Calculated properties

monoclinic Al<sub>2</sub>P<sub>7</sub>Sc<sub>5</sub> (space group C2/m) (biaxially strained by +2% in the (010) plane) was studied in DFT-LDA, where its D(E) averaged from about 0.4 eV below to about 0.4 eV above E<sub>F</sub> equals 0.182 states/eV per atom.
Pb2SnTiO6 (space group Fm-3m) was studied in DFT (r2SCAN), where its computed energy band gap equals 3.1 eV.
cubic SnZr<sub>3</sub> (space group Fm-3m) was studied in DFT (PBE), where its volume equals 23 Å³ per atom. Experiment gives SnZr3 (Pm-3n) a volume of 22.31 Å³/atom (diffraction).
Within DFT (PBE), orthorhombic OTaTe (space group Cmmm) is found to have a lowest optical phonon frequency at Γ (imaginary shown as negative) of 60.11 cm-1.
Within DFT (PBEsol), rock-salt SnTe is found to have a crystallographic density D<sub>x</sub> of 6.605 g/cm3, a mean NN distance of 3.140 Å, an a-axis lattice constant of 6.280 Å and an average of the 6 shortest interatomic distances from the Sn site of 3.140 Å. In experiments on it, the density is 6.48 g/cm³ and a = 6.298 Å (cubic).
Within PBE+D3(BJ), ScSbSe2Te2 (space group P-6m2) is found to have a crystallographic density D<sub>x</sub> of 6.012 g/cm3, a mean NN distance of 2.864 Å, an a-axis lattice constant of 3.875 Å, a unit-cell edge length c of 12.32 Å and an average of the 6 shortest interatomic distances from the Sb site of 3.029 Å.
Within DFT (r2SCAN), trigonal GeSi<sub>3</sub> (space group P3m1) (+3% (0001) biaxial strain, out-of-plane dimension fixed) is found to have a direction-averaged hole mass m<sub>h</sub> (harmonic mean) of 0.188 m_e, an energy difference ΔE with respect to the unstrained lattice of 25.71 meV atom⁻¹ and a mean biaxial stress (tension positive) of 6.280 GPa.
Within DFT (PBE), rhombohedral CdO<sub>6</sub>Sn<sub>2</sub>Zn (space group R3) (biaxially strained by -1.5% in the (10-10) plane) is found to have a computed energy band gap of 1.2 eV.
Sr2HfTiO6 (space group Pmm2) was studied in DFT (r2SCAN) (remark: doubtful), where its direction-averaged hole mass m<sub>h</sub> (harmonic mean) equals 1.397 m_e.
Within DFT (PBE), cubic Fe<sub>4</sub>P (space group Pm-3m) (remark: doubtful) is found to have a volume of 14 Å³ per atom.
Within DFT (PBEsol), Ba2TiSnO6 (space group P4/mmm) (remark: doubtful) is found to have a unit-cell edge length c of 8.098 Å.
rhombohedral Au<sub>4</sub>BiIn (space group R3) was studied in DFT (PBEsol), where its heat of formation equals -0.1 eV per atom.
orthorhombic B<sub>6</sub>Mg<sub>2</sub>Ti (space group Cmmm) was studied in revTPSS, where its computed energy band gap equals 0.0 eV.
bcc Mo was studied in DFT (PBE), where its Debye temperature derived from elastic moduli equals 457.2 K. Experiment gives it a Debye temperature of 459 K.
hexagonal HfN<sub>2</sub>V (space group P-6m2) was studied in PW91+SOC, where its D(E) averaged from about 0.2 eV below to about 0.2 eV above E<sub>F</sub> equals 0.440 states/eV per atom and its ⟨v<sub>F</sub>⟩ equals 3.262 10⁵ m/s.
Within DFT (PBE), tetragonal NbO<sub>6</sub>Sr<sub>2</sub>Ti (space group P4/mmm) is found to have a D(E) averaged from about 0.2 eV below to about 0.2 eV above E<sub>F</sub> of 0.194 states/eV per atom.
Within DFT (PBE), CoMo (space group P-6m2) is found to have a D(E) averaged from about 0.2 eV below to about 0.2 eV above E<sub>F</sub> of 1.134 states/eV per atom, a ⟨v<sub>F</sub>⟩ of 3.512 10⁵ m/s, a spin polarisation in the vicinity of the Fermi level of -17.24 % and a largest atomic spin magnetic moment of 0.548 μ_B.
CuTiO2 (space group R3m) was studied in SevenNet-0 (machine-learned potential) (remark: doubtful: it relaxed to a cell whose proportions differ from the given one's by over 8%), where its heat of formation equals -1.8 eV per atom.
orthorhombic Cr<sub>4</sub>Si<sub>5</sub>Ti<sub>2</sub> (space group Ibam) was studied in DFT (PBE), where its heat of formation equals -0.6 eV per atom.
Within PBE+D3(BJ), monoclinic MoSSe (space group C2/m) (biaxially strained by +2% in the (100) plane) (remark: doubtful) is found to have a CBM effective mass of 0.69 m_e.
Within DFT (PBE), trigonal C<sub>2</sub>Si (space group P3m1) (-3.6% (0001) biaxial strain, out-of-plane dimension fixed) (remark: without LO-TO splitting) is found to have a highest phonon wavenumber at q = 0 (without LO–TO splitting) of 1142 cm-1.
Within DFT (PBE), Ruddlesden-Popper Sr2SnO4 (space group I4/mmm) (+1.5% biaxial strain in the (001) plane) is found to have an energy difference ΔE with respect to the unstrained lattice of 3.865 meV atom⁻¹ and a mean biaxial stress (tension positive) of 2.741 GPa.
rhombohedral SeTeZn<sub>2</sub> (space group R3m) was studied in Stillinger-Weber (force field), where its elastic constant C<sub>44</sub> equals 28.31 GPa, its Voigt-Reuss-Hill Poisson ratio ν<sub>VRH</sub> equals 0.316, its longitudinal acoustic velocity (polycrystalline average) equals 4.722 km/s, its polycrystalline transverse sound velocity equals 2.447 km/s and its Debye temperature derived from elastic moduli equals 276.6 K.
Within DFT (PBEsol), B2 RuNb (space group Pm-3m) is found to have a D(E) averaged from about 0.2 eV below to about 0.2 eV above E<sub>F</sub> of 1.532 states/eV per atom and a ⟨v<sub>F</sub>⟩ of 3.448 10⁵ m/s.
Within PET-OMat-S (machine-learned potential), monoclinic Cd<sub>4</sub>SeTe<sub>3</sub> (space group Cm) is found to have a volume of 35 Å³ per atom.
Within DFT (PBEsol), monoclinic HfSe<sub>4</sub>Zr (space group P2<sub>1</sub>/c) is found to have a crystallographic density D<sub>x</sub> of 6.640 g/cm3, a mean NN distance of 2.617 Å, an a-axis lattice constant of 6.991 Å, a b lattice parameter of 6.627 Å, a unit-cell edge length c of 6.989 Å and a cell angle beta (conventional cell) of 115.2 deg.
CuPt-ordered GaInSb<sub>2</sub> was studied in CHGNet 0.3.0 (machine-learned potential), where its volume equals 33 Å³ per atom.
Within PW91, rhombohedral HfO<sub>8</sub>Zr<sub>3</sub> (space group R-3m) is found to have a direction-averaged hole mass m<sub>h</sub> (harmonic mean) of 0.713 m_e.
AgFeZn2F7 (space group Imma) was studied in PBE+U, where its heat of formation equals -2.3 eV per atom.
orthorhombic CoH<sub>3</sub>Zr (space group Cmcm) (ferromagnetic order) was studied in DFT (PBE), where its D(E) averaged from about 0.2 eV below to about 0.2 eV above E<sub>F</sub> equals 0.407 states/eV per atom, its spin polarisation in the vicinity of the Fermi level equals 5.58 % and its largest atomic spin magnetic moment equals 0.509 μ_B.
Ga3AlO6 (space group R3) was studied in DFT (PBEsol), where its volume equals 9 Å³ per atom.
Within DFT-LDA, β-quartz GeO<sub>2</sub> (space group P6<sub>2</sub>22) (P = 3 GPa) is found to have a relative volume change of -3.312 %.